Computed values

1. BeHg2TeSe2 (Cmc21): HSE06 V/N 26.4 Å³/atom
2. ordered Sn0.25Si0.75O2 (No. 65): LDA V/N 8.6 Å³/atom
3. Ni3MnS4 (No. 215): PBEsol V/N 16.3 Å³/atom
4. HgZn3Se3Te (R3m): PBEsol V/N 25.2 Å³/atom
5. BPS4 (No. 23): HSE06+D3 (remark: doubtful: it relaxed to a cell whose proportions differ from the given one's by over 8%) V/N 23.4 Å³/atom [experimental value: volume = 22.15 Å³/atom (diffraction)]
6. zircon-type VLuO4 (No. 141): MACE-MPA-0 (machine-learned potential) V/N 13.2 Å³/atom [experimental value: volume = 12.80 Å³/atom (298 K, diffraction)]
7. GaAlSTeSe (P1): PBEsol V/N 25.9 Å³/atom
8. Sc2O2Se (No. 164), uniaxial [0001] strain of -2%: r²SCAN V/N 14.3 Å³/atom
9. ordered Ga0.5Al0.5N (No. 160): PET-OMat-S (machine-learned potential) V/N 11.2 Å³/atom
10. Cu2LaSrSb2 (No. 164): revTPSS V/N 24.9 Å³/atom
11. ZnCuBa2 (No. 160), external pressure of 1.5 GPa: rev-vdW-DF2 V/N 33.2 Å³/atom
12. Hf4N4At3Br (Fmm2): r2SCAN+D3(BJ) V/N 24.2 Å³/atom
13. AlGa2InO6 (No. 148), external pressure of 2.5 GPa: PET-OMat-S+D3(BJ) (machine-learned potential) V/N 10.6 Å³/atom
14. Zn2MgS2Se (No. 156), +1% biaxial strain parallel to (0001): PET-OMat-S (machine-learned potential) V/N 22.6 Å³/atom
15. In7P5Sb2 (No. 160): r²SCAN V/N 28.3 Å³/atom
16. Ni2LaSi2 (No. 139): r²SCAN V/N 16.3 Å³/atom
17. V2TaSi6 (No. 21): MS-PBEl V/N 13.3 Å³/atom
18. SnAu2Y2 (No. 71): r2SCAN+rVV10 V/N 23.3 Å³/atom
19. PbGeSi4 (No. 156): PBEsol V/N 23.2 Å³/atom
20. CsCl-type InPd: LDA V/N 16.9 Å³/atom
21. Al6Pt4RhCu (No. 139): BEEF-vdW V/N 14.7 Å³/atom
22. ZnTi2N (No. 194), +2% biaxial strain parallel to (0001): r2SCAN+rVV10 V/N 13.3 Å³/atom
23. Cu2Ca2PAs (No. 187), uniaxial [1-100] strain of -0.8%: HSE06 V/N 19.3 Å³/atom
24. InSnPSe (No. 156): rev-vdW-DF2 V/N 28.0 Å³/atom
25. SnSi6C (No. 6), -2.25% biaxial strain parallel to (100): WC V/N 17.7 Å³/atom
26. MgMnCo2 (P4/mmm), -2.25% biaxial strain in the (001) plane: PBEsol V/N 11.8 Å³/atom
27. PbCdSn2S4 (P2/m): LDA V/N 22.6 Å³/atom
28. Pb2O3 (R-3): PBEsol V/N 16.7 Å³/atom [experimental value: Pb2O3 (P21/c): volume = 15.28 Å³/atom (diffraction)]
29. TiHf2Se3S3 (No. 1), external pressure of 1.5 GPa: HSE06+D3(BJ) V/N 20.8 Å³/atom
30. InB3P2Sb2 (P-4m2): MS0 V/N 18.1 Å³/atom
31. ordered Zr0.5Ti0.5Si (No. 38): MS-PBEl V/N 16.4 Å³/atom
32. GaPt2CaGe (No. 107): LDA V/N 17.7 Å³/atom